IrO2 [P42/mnm] by r2SCAN+D3(BJ) => volume 10.5 Å³/atom; vs measured: volume = 10.68 Å³/atom (diffraction)